Calculated properties

PbSi4CGe4 (Imm2), +3% biaxial strain in the (001) plane, other dimensions held by DFT (LDA) (remark: doubtful) -> density of states within about 0.2 eV of the Fermi level 0.127 states/eV per atom
TiMoCoAl5 (P4/mmm), +1.5% uniaxial strain along [100], other dimensions held by DFT-PBE -> mean distance to the nearest neighbour 2.668 Å, shortest distance from Mo to its first shell of neighbours 2.668 Å, longest distance from Mo to its first shell of neighbours 2.881 Å
LaNbO$_{4}$ (#115), at 12 GPa by DFT-PBEsol -> volume 12 Å³ per atom [observed: LaNbO4 (C2/c) at ambient pressure: volume 13.95 Å³/atom (diffraction)]
Mo3CrN4 (P-6m2) by DFT-PBEsol -> density of states within about 0.2 eV of the Fermi level 0.513 states/eV per atom
Mo2S3Se (P3m1) by vdW-DF-cx -> density of states within about 0.2 eV of the Fermi level 0.429 states/eV per atom
Al$_{3}$PAsSb (#156) by DFT-r2SCAN -> volume 24 Å³ per atom
TiCoGa$_{5}$ (#123), +2% uniaxial strain along [001], other dimensions held by DFT-PBEsol -> calculated band gap 0.0 eV
Pt$_{2}$Ni$_{2}$GeSi$_{3}$ (#6) by DFT-PBE -> volume 14 Å³ per atom